DFT results

Calculations on ZrTe2O8 [C2/c] with DFT (r2SCAN) yield a modulus of elasticity in shear of 89 GPa and an E of 223 GPa.

Calculations on jervisite (NaScSi2O6) with DFT-PBEsol yield a volume of 11.4 Å³/atom. Experiment gives it a volume of 11.38 Å³/atom (diffraction).